PBE+D3(BJ) predicts that the (10-10) facet of wurtzite AlP (film thickness 6.7 Å) has an electron affinity of 3.9 eV. DFT (PBEsol) predicts that the (010) facet of CrB-type YGe (space group Cmcm) (film thickness 10.8 Å) has a work function of 2.6 eV. DFT (PBEsol) predicts that a (0001) film of Pt2Ga3 (about 10 Å thick) has a lattice constant a of 4.254 Å, a mean distance to the nearest neighbour of 2.564 Å and a height between the outermost atoms of 8.778 Å. PET-OMAD-S (machine-learned potential) predicts that the (11-20) surface of Ti2NP (space group R-3m) (7.9 Å film) has a surface energy of 1.9 J/m2. hybrid DFT (HSE06) gives a slab cut parallel to the (110) plane of SiO₂ (thickness of about 11 Å, with substitution of the outermost O by Se) an electron affinity of 3.5 eV. WC gives La replacing Zr (La_Zr) in BaSrHfZrO₆ (space group P4/mmm) (1 of 4 replaced) (remark: doubtful: it includes the strain energy of another functional's geometry) a substitution energy of 5.0 eV. HSE06@PBE predicts that LiGaO₂ (space group P4/mmm) has a computed band gap of 2.7 eV. Experimentally, LiGaO2 (Pna21) has a band gap of 5.6 eV (powder, optical band gap). DFT (r2SCAN) predicts that CeAsS (space group P4/nmm) has a density of states within about 0.2 eV of the Fermi level of 1.653 states/eV per atom, a spin polarisation near the Fermi level of 86.06 % and a largest spin moment on one atom of 0.710 μB. RPBE gives Pb replacing In (Pb_In) (site 1 of 2) in ordered In₀.₅Ga₀.₅P (space group R3m) (1 of 8 replaced) (remark: doubtful: it includes the strain energy of another functional's geometry) a substitution energy of 1.5 eV. DFT (PBE) gives a (010) film of ZrO2 (about 8 Å thick, with Hf for the outermost Zr) an ionization energy of 3.9 eV. rev-vdW-DF2 gives a neutral Mo-on-Ta antisite (Mo_Ta) in TaMoS₃Se (space group P3m1) (24-atom supercell, referenced to the pure elements) a formation energy of 0.5 eV. hybrid DFT (HSE06) predicts that the (100) facet of PbSnSe₂ (space group P4/nmm) (film thickness 6.5 Å) has a computed band gap of 0.9 eV. DFT (PBE) gives a neutral vacancy on the vanadium sublattice (v_V) in ScVSi₂S₂ (space group P4mm) (24-atom supercell) a density of states within about 0.4 eV of the Fermi level of 0.356 states/eV per atom. DFT (PBEsol) gives Ba3LaAs2 (space group Immm) a lattice constant a of 4.653 Å, a lattice constant b of 4.950 Å, a lattice constant c of 17.43 Å, a density of 5.795 g/cm³, a mean distance to the nearest neighbour of 3.257 Å and a shortest distance between two atoms of 3.203 Å. revPBE+D3(BJ) predicts that In replacing Cd (In_Cd) (site 2 of 2) in CdZn₂O₃ (space group P3m1) (1 of 6 replaced) (remark: doubtful: it includes the strain energy of another functional's geometry) has a substitution energy of -1.3 eV. revPBE gives the (111) facet of antifluorite Mg₂Sn (film thickness 11.8 Å) an electron affinity of 3.3 eV. DFT (PBE) predicts that the (11-20) facet of InGaAlAs₃ (space group P3m1) (film thickness 4.2 Å) has a mean distance to the nearest neighbour of 2.464 Å, a distance between the film's outermost nuclei of 2.891 Å and a shortest distance between two atoms of 2.419 Å. DFT (PBEsol) gives the (001) surface of Mo (space group Im-3m) (7.8 Å film) a density of states within about 0.2 eV of the Fermi level of 1.379 states/eV per atom. LAK gives Mg₂In₄SbAs (space group Cc) a computed band gap of 0.0 eV. DFT (PBEsol) predicts that the (010) surface of Cd2ZnTe3 (space group Imm2) (6.7 Å film) has a computed smallest direct gap of 1.524 eV. DFT (PBE) gives the (010) facet of SnPbSTe (space group Cm) (film thickness 8.8 Å) a mean distance to the nearest neighbour of 2.765 Å, a distance between the film's outermost nuclei of 6.830 Å and a shortest distance between two atoms of 2.626 Å. PET-MAD-S 1.6 (machine-learned potential) predicts that Sb replacing Ge (Sb_Ge) (next to 3 C) in Ge₃C (space group R3m) (1 of 21 replaced) has a substitution energy of 0.8 eV. rev-vdW-DF2 gives MnNiSe₂ (space group R3m) a formation energy of -0.3 eV/atom. PET-OMat-S (machine-learned potential) gives FeCo₈Se₈ (space group Fm-3m) a bulk modulus of 95 GPa. PBE+D3(BJ) gives the (111) surface of Ag (space group Fm-3m) (11.7 Å film) a density of states within about 0.2 eV of the Fermi level of 0.280 states/eV per atom. vdW-DF gives a neutral vacancy on the B sublattice (V_B) in calcite-type InBO₃ (space group R-3c) (40-atom supercell) a net spin moment of the cell of 3 μB and a largest spin moment on one atom of 0.856 μB. SCAN predicts that the (010) facet of Sr₃As₄ (space group Fdd2) (film thickness 13.3 Å) has a computed smallest direct gap of 0.919 eV. DFT (r2SCAN) gives Bi substituting for Te in a sheet of HfSTe (25% Bi) (remark: doubtful) a work function of 4.8 eV. DFT (PBEsol) predicts that O replacing N (O_N) (next to 1 In and 5 Sc) in ordered Sc₀.₇₅In₀.₂₅N (space group P4/mmm) (1 of 16 replaced) has a substitution energy of -2.8 eV. DFT (LDA) gives BiSeI (space group Pnma) (remark: doubtful: it includes the strain energy of another functional's geometry) a formation energy of -0.5 eV/atom. In experiments on BiSeI (Pnma), the formation enthalpy is -103 kJ/mol (at 298 K, by electromotive force measurements). r2SCAN+D3(BJ) predicts that N replacing O (N_O) in α-SnO (1 of 16 replaced) has a substitution energy of 3.3 eV. HSE06@PBE gives N replacing O (N_O) in ordered Hf₀.₅Zr₀.₅O₂ (space group I4₁/a) (doped with 6.25% nitrogen) a computed widest gap near the Fermi level of 2.818 eV, a computed gap between filled and empty levels of 2.818 eV, a net spin moment of the cell of 1 μB and a largest spin moment on one atom of 0.268 μB.